At the r²SCAN level, tetragonal BNi<sub>2</sub> [I4/mcm, #140] shows a volume per atom of 9 Å3/atom. In the lab, it shows a volume of 8.82 Å³/atom (diffraction).
According to LDA, the (10-10) face of C14 MgZn<sub>2</sub> (slab thickness = 4.5 Å) (remark: doubtful: it includes the strain energy of another functional's geometry) has an E<sub>surf</sub> of 1.4 J m-2.
At the LDA level, the (001) face of cubic CTa (slab thickness = 17.9 Å) shows an E<sub>vac</sub> − E<sub>F</sub> of 3.8 eV. In the lab, the (001) surface of CTa (Fm-3m) shows a work function of 4.3 eV ((001) face, experiment quoted from Aizawa).
According to RPBE, a nanosheet of trigonal HfTe<sub>2</sub> [P-3m1, #164] (thickness of 3 layers) has a calculated electronic band gap of 0.0 eV.
According to PBEsol, NaScHgCd [P4mm] has a formation energy per atom of -0.2 eV atom⁻¹.
At the PBE level, the (11-20) surface of PdAu [R-3m] (7.2 Å film) shows a mean NN distance of 2.778 Å, a height difference between the highest and lowest nuclei in the film of 5.677 Å and a closest atom–atom distance of 2.733 Å.
At the PBEsol level, ZrSnGeSiO8 [Pm] (remark: doubtful: the cell and its end members may not have kept one structure) shows an enthalpy of mixing ΔH<sub>mix</sub> from the Pm end members Sn<sub>2</sub>GeSiO<sub>8</sub> and Zr<sub>2</sub>GeSiO<sub>8</sub> of 2.486 meV atom⁻¹.
According to PBEsol, the (10-10) face of hexagonal ordered Sr<sub>0.5</sub>Ca<sub>0.5</sub>Mg<sub>2</sub> [P6<sub>3</sub>mc, #186] (slab thickness = 16.5 Å) has a calculated electronic band gap of 0.0 eV.
At the r²SCAN level, the (11-20) face of rhombohedral CuOSY [R3m, #160] (slab thickness = 11.4 Å) shows a calculated direct gap E<sub>g</sub>,dir of 1.834 eV.
According to r²SCAN+D3(BJ), the (001) surface of rock-salt LiCl [Fm-3m] (15.4 Å film) has a calculated direct gap E<sub>g</sub>,dir of 6.867 eV. Experiment gives bulk LiCl (rock-salt, Fm-3m) a band gap of 9.5 eV (approximate).
According to rVV10, a sheet of CoC2N2S2 [C2/m] (3 layers) has a net magnetization of 0.1 μB per atom.
According to rVV10, a sheet of InGaSe2 [Cm] (3 layers) has a calculated electronic band gap of 0.9 eV.
According to LDA, tetragonal AgTi<sub>2</sub> [I4/mmm, #139] has a formation energy per atom of -0.1 eV atom⁻¹. When it is measured, the formation enthalpy is -6.901 kJ/mol, or -0.02384 eV/atom (powder, direct synthesis calorimetry).
At the PBE level, the (010) surface of ZrP2 [Pnma] (5.2 Å film) shows an electron affinity of 3.9 eV.
At the revPBE level, the (010) face of beta-P<sub>2</sub>W (slab thickness = 22.3 Å) shows an E<sub>vac</sub> − E<sub>F</sub> of 4.7 eV.
According to PBEsol, orthorhombic Si<sub>4</sub>TaTi [Amm2, #38] has a lattice constant a of 3.572 Å, a b-axis lattice constant of 3.527 Å, a lattice parameter c of 13.55 Å, a calculated density of 6.634 g cm⁻³, a mean NN distance of 2.502 Å and a closest atom–atom distance of 2.409 Å.
At the PBEsol level, the (010) face of orthorhombic In<sub>3</sub>PSb<sub>2</sub> [Imm2, #44] (slab thickness = 20.1 Å) shows an electron affinity of 4.4 eV.
According to LAK, monoclinic ordered Sn<sub>0.5</sub>Si<sub>0.5</sub>O<sub>2</sub> [C2, #5] (remark: doubtful: it includes the strain energy of another functional's geometry) has a formation energy per atom of -2.3 eV atom⁻¹.
According to PBE, MgZnSSe [P3m1] has a lattice constant a of 4.033 Å, a lattice parameter c of 6.642 Å, a calculated density of 3.562 g cm⁻³, a mean NN distance of 2.454 Å and a closest atom–atom distance of 2.434 Å.
According to PBE, a nanosheet of ordered Cd<sub>0.5</sub>Zn<sub>0.5</sub>Cl<sub>2</sub> has an electron affinity of 3.8 eV.
At the PBE+D3(BJ) level, a Zn substitutional on In (Zn<sub>In</sub>) in trigonal ordered In<sub>0.25</sub>Ga<sub>0.75</sub>Te [P3m1, #156] (substitution level 1/4) shows a lattice constant a of 4.127 Å, a lattice parameter c of 16.57 Å, a doped-site bond distance d<sub>avg</sub>, averaged over the 4 nearest neighbours of 2.584 Å and a ΔV<sub>atom</sub>/V<sub>atom</sub> of -1.825 %.
At the LDA level, the (001) face of α-MoSi<sub>2</sub> (slab thickness = 15.7 Å) (remark: doubtful: it includes the strain energy of another functional's geometry) shows an E<sub>surf</sub> of 2.7 J m-2.
At the r²SCAN+SOC level, Zr substituting for Y in YAl2 [Fd-3m] (1 in 8) shows a substitutional energy of 0.2 eV.
According to PW91, an In substitutional on Al (In<sub>Al</sub>) in tetragonal AlCuNi [I4mm, #107] (substitution level 1/9) has an average DOS within approximately ±0.4 eV of the Fermi level of 0.439 states/eV per atom.
According to PBE+D3(BJ), Ga8Te4Se3S [P3m1] has a calculated density of 5.172 g cm⁻³, a mean NN distance of 2.504 Å, a lattice constant a of 3.913 Å, a lattice parameter c of 32.37 Å, a mean nearest-neighbour (NN) distance of selenium for a coordination number of 3 of 2.519 Å and a mean nearest-neighbour (NN) distance of sulfur for a coordination number of 3 of 2.441 Å.
At the r²SCAN level, a neutral C vacancy (V<sub>C</sub>) (site 3 of 4) in monoclinic ordered Si<sub>2.5</sub>Ge<sub>0.5</sub>C<sub>2</sub> [Cm, #8] (30-site supercell) shows an average DOS within approximately ±0.4 eV of the Fermi level of 0.096 states/eV per atom.
According to PET-OMAD-S (machine-learned potential), a Cd substitutional on Na (Cd<sub>Na</sub>) in C15 Au<sub>2</sub>Na (substitution level 1/8) has a substitutional energy of 0.7 eV.
According to revTPSS, a nanosheet of rhombohedral CdS<sub>2</sub>Sn [R3m, #160] (thickness of 2 layers) (remark: doubtful) has an electron affinity of 5.5 eV.
At the PBE level, the (010) surface of TiMoAl6 [C2/m] (9.5 Å film) shows an E<sub>surf</sub> of 1.8 J m-2.
According to PBE0@PBE, rhombohedral AlGaO<sub>3</sub> [R3m, #160] has a calculated electronic band gap of 4.3 eV. As measured, AlGaO3 (alloy, R-3c) has a band gap of 6.45 eV (film, XPS energy-loss onset).
According to rev-vdW-DF2, W2Mo2Se3Te5 [P3m1] has a formation energy per atom of -0.3 eV atom⁻¹.
According to PBE, orthorhombic Br<sub>6</sub>CsK<sub>2</sub>Rb<sub>3</sub> [Cmmm, #65] has a calculated electronic band gap of 3.9 eV.